Simulation summary

Formula  Space group  Case  Method  Remark  Result  experiment
tetragonal WNi5Al4  P4/mmm  same cell size and shape as WIr5Al4  HSEsol  -  computed bandgap 0.00 eV  -
hexagonal TiAuAl  P6_3/mmc  ε_biax = +0.75% in the (10-10) plane  PET-OMat-S (machine-learned potential)  -  strain energy per atom 1.240 meV per atom; average in-plane stress (tensile positive) 1.598 GPa  -
USbAsO6  -  sheet  DFT-r2SCAN  doubtful  ionization energy 6.56 eV  -
AcInOSe2  P4/nmm  on the lattice of AcInOS2  DFT-r2SCAN  -  computed Eg (direct) 0.820 eV  -
trigonal Zn2Sc2S2Se3  P-3m1  -  HSE06+D3(BJ)  -  volume 22.4 A^3/atom  -
Rb3ErV2O8  P-3m1  +2.4% biaxial strain in the (11-20) plane  DFT-PBEsol  not the ground state  magnetic moment 0.21 μB/atom  -
orthorhombic MoPd3Rh5  Imm2  -  DFT-r2SCAN  -  volume 14.2 A^3/atom  -
triclinic FeTeCl7  P1  at 8 gigapascals  HSE06+D3(BJ)  -  magnetic moment 0.56 μB/atom  -
rhombohedral Be2Zn2STe3  R3m  -  DFT-PBEsol  without LO-TO splitting  ω_max(Γ) 577 1/cm  -
tetragonal V6Ga2C  I4/mmm  -  BLYP  doubtful: it includes the strain energy of another functional's geometry  ΔEf -0.20 eV/atom  -
monoclinic ZrPd2PtSi4  Pm  -  DFT-HSE06  -  near-Fermi-level density of states (DOS, window half-width ≈ 0.2 eV) 0.285 states/eV per atom  -
triclinic C12H8N2Te4  P-1  at 0.5 gigapascals  rVV10  doubtful: the cell isn't fully relaxed  volume 12.8 A^3/atom  -
monoclinic MnRh2Cu6  C2/m  -  HISS  -  computed bandgap 0.00 eV  -
monoclinic MnCoPd2Ni2  P2/m  -1.5% strain applied along the [010] axis  HISS  doubtful: the cell isn't fully relaxed  magnetic moment 1.42 μB/atom  -
tetragonal TaMn2In  P4/mmm  ferromagnetically ordered  RPA@PBEsol  doubtful: it includes the strain energy of another functional's geometry  ΔEf -0.01 eV/atom  -
trigonal CoAuCuSn3  P-3m1  -  MACE-MPA-0 (machine-learned potential)  -  ΔEf -0.09 eV/atom  -
K2CdSn  Cmcm  -  DFT-HSE06  -  computed Eg (direct) 0.661 eV  -
Cs3NbO4  Imm2  +0.75% biaxial strain in the (001) plane  vdW-DF  -  conduction-band effective mass 0.54 m_e  -
B19 TiPt  Pmma  ε_biax = +2% in the (100) plane  MEAM (force field)  -  strain energy per atom 12.64 meV per atom; average in-plane stress (tensile positive) 6.130 GPa  -
Cs2TlAlCl6  Fm-3m  -0.75% biaxial strain in the (111) plane  DFT-r2SCAN  -  volume 30.9 A^3/atom  -
SrPb2Te3  P-3m1  -  r2SCAN+rVV10  -  ΔEf -0.99 eV/atom  -
tetragonal YScIn2N4  I-4m2  -  DFT (LDA)  -  volume 12.4 A^3/atom  -
cubic CoPt3  Pm-3m  -1% strain applied along the [001] axis  PET-OMat-S (machine-learned potential)  -  volume 14.6 A^3/atom  unstrained CoPt3 (Pm-3m): volume = 14.06 Å³/atom (diffraction)
rhombohedral Ca3Cu7MgZn  R-3m  ordered R-3m structure with 100% unlike-atom pairs  DFT-r2SCAN  -  ΔEf -0.11 eV/atom  -
rock-salt TiC  Fm-3m  +0.5% uniaxial strain along [110]  DFT-HSE06  -  computed bandgap 0.00 eV  -
ZrTiGe2Se2  P4mm  -  PET-MAD-S 1.6 (machine-learned potential)  -  volume 18.2 A^3/atom  -
monoclinic AlBNP  C2/m  -  r2SCAN+rVV10  -  volume 12.7 A^3/atom  -
Hf3ZrS8  R-3m  +3.6% uniaxial strain along [1-100], other dimensions held  SevenNet-l3i5+D3(BJ) (machine-learned potential)  -  strain energy per atom 10.89 meV per atom; uniaxial stress σ (positive in tension) 4.284 GPa  -
chalcopyrite AgAlS2  -  +4.5% shear, axes [110] and [001]  DD-RSH-CAM  doubtful: differences from other cells or methods may come from unequal k-meshes, smearings or other settings  computed Eg (direct) 3.649 eV  unstrained AgAlS2 (I-42d): band gap = 3.19 eV (single crystal, 300 K, thermoreflectance)
rhombohedral B5P2NSb2  R3m  -  PET-OMat-S (machine-learned potential)  without LO-TO splitting  ω_max(Γ) 915 1/cm  -
monoclinic Zr3Nb5Si8  Pm  -  WC  -  ΔEf -0.76 eV/atom  -
InSc2Al4N7  R3m  +2% biaxial strain in the (0001) plane  GW (G0W0@HSE06)  -  computed bandgap 3.04 eV  -